crystal; symmetry; system; theory; remark; result; measured
Sr3STe2; I4/mmm; -; PET-MAD-S 1.6 (machine-learned potential); -; volume per atom 34.2 A^3/atom; -
Zn2SSe; P-4m2; +2.4% biaxial strain in the (001) plane; LAK; -; "strain energy 4.976 meV atom⁻¹; half-trace of the in-plane stress tensor (compression negative) 1.713 GPa"; -
Sr2SnPbSi; Pm; +2.4% biaxial strain in the (010) plane; WC; -; density of states within about 0.2 eV of the Fermi energy 0.513 states/eV per atom; -
NbAs; I41md; -; PBEsol; -; "G_H 97.37 GPa; Hill Young's modulus E_H 247.1 GPa; C11 294.5 GPa; C12 153.5 GPa; C13 121.8 GPa; C33 237.2 GPa"; -
Y2PdAg; P4/mmm; +2% biaxial strain in the (110) plane, other dimensions held; optPBE-vdW; -; minimum optical phonon frequency ω_min at the Γ point (imaginary modes negative) 68.21 cm⁻¹; -
2H-CuAlO2; -; -4.5% uniaxial strain along [1-100]; r2SCAN; -; volume per atom 9.6 A^3/atom; unstrained CuAlO2 (P63/mmc): volume = 9.99 Å³/atom (diffraction)
MnPt5Fe2; I4/mmm; -; PBEsol; not the ground state; "C13 181.9 GPa; C33 329.4 GPa; C44 125.0 GPa; largest atomic spin magnetic moment 3.570 μ_B; ν_VRH 0.314; longitudinal wave velocity of the polycrystalline aggregate 4.631 km/s"; -
La4Pd2Zn2BC; I4/mmm; -; PBEsol; -; minimum optical phonon frequency ω_min at the Γ point (imaginary modes negative) -27.14 cm⁻¹; -
Y2InSi; Amm2; -; optB88-vdW; -; density of states within about 0.2 eV of the Fermi energy 0.714 states/eV per atom; -
InGaTe3; Cmc21; +4.5% uniaxial strain along [100], other dimensions held; r2SCAN+D3(BJ); without LO-TO splitting; highest Γ-point phonon frequency 229 cm⁻¹; -
BeCu2SiS4; I-42m; -; PET-OMAD-S (machine-learned potential); -; "C44 62.89 GPa; ν_VRH 0.295; longitudinal wave velocity of the polycrystalline aggregate 6.384 km/s; aggregate shear-wave velocity V_S 3.442 km/s; Debye temperature from elastic constants 451.6 K"; -
Cs2KCo3Se6; C2/m; -2.4% biaxial strain in the (100) plane; MACE-MPA-0 (machine-learned potential); -; "strain energy 5.940 meV atom⁻¹; half-trace of the in-plane stress tensor (compression negative) -1.802 GPa"; -